DFT results

beta-Si3N4, relaxed from P63 by PET-OMat-S (machine-learned potential) => ΔEf -1.16 eV per atom; vs observed: formation enthalpy -828 kJ/mol (powder, 298.15 K, fluorine combustion calorimetry)
NbFeSb half-Heusler by DFT (LDA) => ΔEf -0.50 eV per atom
orthorhombic Pt2TeS [Fmmm] by DFT (LDA) (remark: doubtful: it relaxed to a cell whose proportions differ from the given one's by over 8%) => ΔEf -0.20 eV per atom
Ni3N [P6322] by DFT-PBE => ΔEf 0.03 eV per atom
monoclinic Ga2AlP2As [Cm] by rSCAN (remark: doubtful: it includes the strain energy of another functional's geometry) => ΔEf -0.57 eV per atom
trigonal Sc2InN3 [P-3m1] by PET-OMat-S (machine-learned potential) => ΔEf -1.20 eV per atom
trigonal CaBe2P2 [P-3m1] by DFT-PBEsol => ΔEf -0.77 eV per atom
tetragonal TiTa2NbGe4 [I-4m2] by DFT-PBEsol => ΔEf -0.16 eV per atom
HfWCN [P3m1] by r²SCAN+D3(BJ)-ATM => ΔEf -0.72 eV per atom
hexagonal Cu2AgSn [P-6m2] by PET-OMat-S (machine-learned potential) => ΔEf 0.16 eV per atom
B1 TaC by MACE-MPA-0 (machine-learned potential) => ΔEf -0.64 eV per atom; vs observed: formation enthalpy -144.1 kJ/mol, or -0.7467 eV/atom (compiled thermochemical value)
hexagonal HfZr2NbN4 [P-6m2] by DFT-r2SCAN => ΔEf -1.72 eV per atom
cubic TiPtSi [F-43m] by LAK => ΔEf -1.01 eV per atom
tetragonal NbRuPtCu [P4mm] by PET-MAD-S 1.6 (machine-learned potential) => ΔEf -0.35 eV per atom
tetragonal AgSn3 [I4/mmm] by DFT-PBE => ΔEf 0.15 eV per atom
Li2AlGaTe4 [I-4] by DFT-r2SCAN (remark: doubtful: it includes the strain energy of another functional's geometry) => ΔEf -0.80 eV per atom